[DFT (PBEsol)] fluorite-type AuGa2: intrinsic resistivity at 300 K = 10 μΩ cm; vs experiment: resistivity 13 μΩ cm (295 K, quoted from Jan et al.)
[DFT (PBEsol)] trigonal TaNbSi (P3m1): intrinsic resistivity at 300 K = 22 μΩ cm
[DFT (r2SCAN)] C15 LaPt2: intrinsic resistivity at 300 K = 27 μΩ cm
[DFT (PBEsol)] hexagonal TaN (P6_3/mmc): intrinsic resistivity at 300 K = 17 μΩ cm; vs experiment: TaN (hexagonal): resistivity 128 μΩ cm (298 K)
[DFT (PBEsol)] tetragonal Pt2Si (I4/mmm), +1.5% uniaxial strain parallel to [100]: intrinsic resistivity at 300 K = 4 μΩ cm; vs experiment: Pt2Si (I4/mmm): resistivity 35.2 μΩ cm (film, 295 K, four-point probe)
[DFT (PBEsol)] hexagonal HfTaN2 (P-6m2): intrinsic resistivity at 300 K = 21 μΩ cm
[DFT (r2SCAN)] AlRu (P63/mmc), on the lattice of AlCu: intrinsic resistivity at 300 K = 10 μΩ cm; vs experiment: unstrained AlRu (Pm-3m): resistivity 14.3 μΩ cm (polycrystal, 300 K, van der Pauw)
[DFT (PBEsol)] NiAs-type ScTe (P6_3/mmc): intrinsic resistivity at 300 K = 48 μΩ cm
[DFT (PBEsol)] NiAs-type PtSn (P63/mmc): intrinsic resistivity at 300 K = 8 μΩ cm
[DFT (PBEsol)] AlB2-type NbB2 (P6/mmm), +1% uniaxial strain along [11-20]: intrinsic resistivity at 300 K = 9 μΩ cm; vs experiment: unstrained NbB2 (AlB2 type, P6/mmm): resistivity 32 μΩ cm (298 K)
[DFT (PBEsol)] antiperovskite Ti3InC (Pm-3m): intrinsic resistivity at 300 K = 40 μΩ cm
[DFT (PBEsol)] Ti3Ru2Al (P4/mmm): intrinsic resistivity at 300 K = 54 μΩ cm
[DFT (PBEsol)] trigonal Ta3VC2 (P3m1): intrinsic resistivity at 300 K = 26 μΩ cm
[DFT (PBEsol)] tetragonal TiNbAl2 (I-4m2): intrinsic resistivity at 300 K = 30 μΩ cm
[DFT (r2SCAN)] cubic RuCu2Al (F-43m), in the NiCu2Al lattice: intrinsic resistivity at 300 K = 7 μΩ cm
[DFT (PBEsol)] B2 MgAu (Pm-3m): intrinsic resistivity at 300 K = 6 μΩ cm